optB86b-vdW run on hafnium ditelluride (#186) finished: average volume per atom = 30.4 Å^3/atom
r2SCAN+U run on Li₄Mn₂TiSnO₈ (#17) finished: average volume per atom = 10.0 Å^3/atom
DFT-r2SCAN run on CdBeS₂ (#33) finished: average volume per atom = 19.1 Å^3/atom
DFT-PBEsol run on Mg₃Ag₈Be (#38) finished: average volume per atom = 16.4 Å^3/atom
r2SCAN+rVV10 run on tantalum pentoxide (#12) finished: average volume per atom = 13.7 Å^3/atom [experimental value: Ta2O5 (Pmmm): volume 12.73 Å³/atom (diffraction)]
DFT-r2SCAN run on CsRbGd₂O₄ (#187) finished: average volume per atom = 18.4 Å^3/atom
DFT-r2SCAN run on TaMoC (#156), without spin polarization finished: average volume per atom = 13.1 Å^3/atom
r2SCAN+rVV10 run on GdInGe30Te24Se8 (Cm) finished: average volume per atom = 26.7 Å^3/atom
DFT-r2SCAN run on Cu₄Sc₃GaO₈ (#194) finished: average volume per atom = 12.3 Å^3/atom
r2SCAN+U run on TlNi₁₅CrSi₇O₃₂ (#8) finished: average volume per atom = 9.7 Å^3/atom
HSEsol run on Sr₅Sc₁₂TeSe₂₄ (#2) finished: average volume per atom = 26.5 Å^3/atom
HSEsol run on Sr₃PbO₄ (#160) finished: average volume per atom = 16.9 Å^3/atom
DFT-r2SCAN run on BiAlSn₂O₈ (#71) finished: average volume per atom = 11.7 Å^3/atom
DFT-r2SCAN run on PbW₂O₈ (#198) finished: average volume per atom = 18.1 Å^3/atom
r2SCAN+rVV10 run on Sc₄Cr₅Re₂O₂₈ (#1) finished: average volume per atom = 15.9 Å^3/atom
DFT-r2SCAN run on K₂SrIn₃B₄SbN₄ (#156) finished: average volume per atom = 22.8 Å^3/atom
HSEsol run on ZnAl₃₂Sn₁₅Te₁₆ (#81) finished: average volume per atom = 29.6 Å^3/atom
DFT-r2SCAN run on RhIrB₂ (#12) finished: average volume per atom = 10.3 Å^3/atom
DFT-r2SCAN run on Ti₄₇CuGe₄₈ (#6) finished: average volume per atom = 15.9 Å^3/atom
DFT-r2SCAN run on Sr₂ScTaO₆ (#14) finished: average volume per atom = 13.1 Å^3/atom
DFT-HSE06 run on Zn4GaAl5S12 (P1) finished: average volume per atom = 21.9 Å^3/atom
DFT-r2SCAN run on Bi₂O₂(SO₄) (#15) finished: average volume per atom = 13.1 Å^3/atom
DFT-r2SCAN run on TiWBC (#63) finished: average volume per atom = 10.4 Å^3/atom
r2SCANh run on KLa₂AlSe₅ (#140) finished: average volume per atom = 27.6 Å^3/atom
r2SCAN+U run on Ba₆Cm₂Mo₃O₁₈ (#2) finished: average volume per atom = 15.7 Å^3/atom
r2SCAN+U run on α-Sr₂CrO₄ (#139) finished: average volume per atom = 13.1 Å^3/atom [experimental value: Sr2CrO4 (Pna21): volume 14.80 Å³/atom (diffraction)]
DFT-r2SCAN run on Sc2Bi2N (P-3m1) finished: average volume per atom = 22.2 Å^3/atom
HSEsol run on BeGaAlGeN4 (I-4) finished: average volume per atom = 9.8 Å^3/atom
r2SCAN+U run on NdFeO3 (Pnma) finished: average volume per atom = 11.9 Å^3/atom [experimental value: volume 11.82 Å³/atom (293 K, diffraction)]
HSE06+D3 run on Cs₂MgGeSe₄ (#134) finished: average volume per atom = 29.3 Å^3/atom
r2SCAN+rVV10 run on Ta₄V₂Re₄O₂₉ (#5) finished: average volume per atom = 13.3 Å^3/atom
DFT-r2SCAN run on Mg₁₂Pt₁₁Zn₄ (#166), without spin polarization finished: average volume per atom = 16.3 Å^3/atom